Computed values

## lead carbonate (PbCO3) [Pmmn]
HSE06 results
cell volume per atom: 13.0 A^3/atom
expt.: PbCO3 (Pnma): volume = 13.54 Å³/atom (diffraction)